Computed values

[r²SCAN] NbWSbP (Imm2): mean atomic volume = 17.9 Å³/atom
[GGA-PBEsol] Ga3Al2N4P (R3m) (remark: without LO-TO splitting): highest phonon wavenumber at q = 0 (without LO–TO splitting) = 716 cm⁻¹
[r²SCAN] tetragonal intermetallic Ti3ZnAlIn (I4/mmm): electronic density of states near the Fermi level (within about 0.4 eV) = 0.845 states/eV per atom, highest Γ-point phonon frequency of the simulation cell = 293.7 cm⁻¹, enthalpy of mixing ΔH_mix from the P4/mmm end members Ti3ZnAl2 and Ti3ZnIn2 = 13.04 meV/atom
[DD-RSH-CAM] monoclinic scandium indium sulfide (ScInS3) (P2_1/m), under uniaxial strain of +1.5% in the [010] direction: theoretical minimum direct band gap = 3.409 eV
[vdW-DF-cx] CaCuIn2 (Cmcm), at 2 GPa: mean atomic volume = 21.2 Å³/atom [lab value: CaCuIn2 (Cmcm) at ambient pressure: volume 22.09 Å³/atom (diffraction)]
[HISS] cubic intermetallic NbFe4Au (F-43m): mean atomic volume = 14.2 Å³/atom
[r²SCANh] trigonal Al2 N1 P1 (P3m1), 7.5 GPa: theoretical minimum direct band gap = 0.501 eV
[GGA-PBEsol] BaIr2Sb2 (I4/mmm): single-crystal elastic constant C33 = 80.70 GPa, single-crystal elastic constant C44 = 32.43 GPa, unscreened plasma energy averaged over polarisation directions = 3.835 eV, unscreened plasma energy in the basal plane = 3.586 eV, bare c-axis plasma frequency ω_p,c = 4.290 eV, direction-averaged ρλ = 17.41 10⁻¹⁶ Ω m²
[GGA-PBEsol] orthorhombic copper tin telluride (Cu2SnTe3) (Imm2), (010)-plane biaxial strain: +3%, cell clamped out of plane (remark: without LO-TO splitting): highest phonon wavenumber at q = 0 (without LO–TO splitting) = 169 cm⁻¹
[PET-OMat-S (machine-learned potential)] ScPtNiGa (P-6m2) (remark: without LO-TO splitting): highest phonon wavenumber at q = 0 (without LO–TO splitting) = 252 cm⁻¹
[GGA-PBEsol] antiperovskite Sr3NSb (Pm-3m), -2% biaxial strain in the (001) plane: mean atomic volume = 26.2 Å³/atom
[r²SCAN] monoclinic Ge1 O9 Si3 Sn1 (C2): calculated density = 4.264 g/cm³, mean nearest-neighbor separation = 1.684 Å, cell length a = 7.165 Å, cell length b = 11.30 Å, length of lattice vector c = 4.433 Å, lattice parameter β (conventional cell) = 114.4 °